First-principles data

HSE06 hybrid DFT gives K₂Ca₂SbBi (No. 99) a cell length a of 5.368 Å, a c of 8.381 Å, a crystallographic density Dx of 3.363 g/cm³ and an average nearest-neighbour interatomic distance of 3.313 Å.
rev-vdW-DF2 gives ZrMo3S8 (Imm2) (+2% biaxial strain in the (010) plane) an atomic volume of 19 A^3/atom.
rVV10 gives Si3H12AlN (R3m) (remark: without LO-TO splitting) a highest Γ-point phonon frequency of 2229 cm-1.
DFT (PBEsol) predicts that double perovskite tricalcium tungstate ((100) biaxial strain, ε = +1.5%) has a strain energy of 3.903 meV atom⁻¹ and a mean in-plane normal stress in the tension-positive convention of 3.486 GPa.
DFT (PBEsol) gives FePt₆Pd (No. 123) a cell length a of 3.882 Å, a c of 7.735 Å, a crystallographic density Dx of 18.99 g/cm³ and an average nearest-neighbour interatomic distance of 2.709 Å.
HSE06 hybrid DFT gives B2 MnPd (Pm-3m) (+2.4% biaxial strain in the (001) plane) (remark: not the ground state; doubtful) a strain energy of -6.709 meV atom⁻¹.
PET-OMat-S (machine-learned potential) gives Mg₂PN₃ (No. 64) an atomic volume of 10 A^3/atom. Experiment gives Mg2PN3 (Cmc21) a volume of 10.87 Å³/atom (diffraction).
HSEsol predicts that NiAlCl₆ (No. 12) ((100) biaxial strain, ε = +4.5%) has a net spin moment of 0.1 Bohr magnetons per atom.
TM predicts that RbReO₃Cl (No. 11) (remark: doubtful: it includes the strain energy of another functional's geometry) has a formation energy from the elements of -1.4 eV per atom.
PBEsol+DMFT predicts that Na₂ScMnO₄ (No. 10) has a largest paramagnetic-state d-shell local moment at long times of 3.919 Bohr magnetons and a maximum equal-time d-shell moment of 3.997 Bohr magnetons.
HSE06 hybrid DFT predicts that VPd₂ (No. 71) ((010) biaxial strain, ε = +2%) has an average DOS within approximately ±0.2 eV of the Fermi level of 0.653 states/eV per atom, a Fermi-surface average of vF of 5.038 10⁵ m/s, a strain energy of 5.105 meV atom⁻¹ and a mean in-plane normal stress in the tension-positive convention of 2.698 GPa.
HSE12s gives MnSnPAs (No. 24) (remark: not the ground state; doubtful: the result may owe much to the strain of another method's geometry) a net spin moment of 1.2 Bohr magnetons per atom.
vdW-DF2 gives MnIr2Ge (Fm-3m) an average DOS within approximately ±0.2 eV of the Fermi level of 0.568 states/eV per atom, a Fermi-surface average of vF of 3.438 10⁵ m/s, a spin polarization near the Fermi level of 35.32 %, a second-order elastic constant C11 of 134.7 GPa, a second-order elastic constant C12 of 175.9 GPa and a second-order elastic constant C44 of 57.76 GPa.
r2SCAN meta-GGA gives Pd8Ag (I4/mmm) (+3.6% biaxial strain in the (001) plane) an atomic volume of 15 A^3/atom.
r2SCAN+rVV10 predicts that Nb₃Te₂ (No. 139) (remark: doubtful: it includes the strain energy of another functional's geometry) has a formation energy from the elements of -0.4 eV per atom.
revTPSS predicts that Nb₄Mn₄Ru₄Al₃Ga (No. 215) has an average DOS within approximately ±0.4 eV of the Fermi level of 0.790 states/eV per atom, a spin polarization near the Fermi level of -76.02 % and a highest spin moment of any atom of 1.040 Bohr magnetons.